Simulation summary

## ordered Ge0.25Si0.75C [R3m, rhombohedral]
GGA-PBEsol results
remark: doubtful: the k-mesh, or the interpolation on it, may be too coarse
density of states within about 0.2 eV of the Fermi level: 0.097 states/eV per atom

## Br2ClLiNa2 [P3m1, trigonal]
GGA-PBE results
lattice constant a: 4.056 Å
lattice constant c: 10.03 Å
density: 2.883 g/cm³
mean distance to the nearest neighbour: 2.838 Å
shortest distance from Cl to its first shell of neighbours: 2.744 Å
longest distance from Cl to its first shell of neighbours: 2.850 Å

## MoNi [P-6m2, hexagonal]
r²SCAN results
density of states within about 0.2 eV of the Fermi level: 0.931 states/eV per atom
mean Fermi velocity: 4.538 10⁵ m/s

## O8TiV3 [Imm2, orthorhombic]
GGA-PBE results
remark: doubtful: the cells may differ in a second way, such as a distortion that only some of them made, so their differences needn't come from the stated change
mean distance to the nearest neighbour: 1.864 Å

## AlCuMn4Se8 [F-43m, cubic]
GGA-PBE results
computed band gap: 0.00 eV

## marcasite-type FeSe2, +3% [001] uniaxial strain
GGA-PBE results
remark: doubtful
volume: 17.0 Å³ per atom
observed: unstrained FeSe2 (Pnnm): volume = 16.61 Å³/atom (diffraction)

## CdP2 [Pna21]
vdW-DF-C09 results
volume: 22.9 Å³ per atom
observed: volume = 23.07 Å³/atom (diffraction)

## 2H-S2Sn, biaxially strained by +1.2% in the (0001) plane
LDA (VWN) results
computed smallest direct gap: 1.157 eV
observed: unstrained S2Sn (CdI2 type (C6), P-3m1): smallest direct gap = 2.88 eV (direct transition, optical absorption)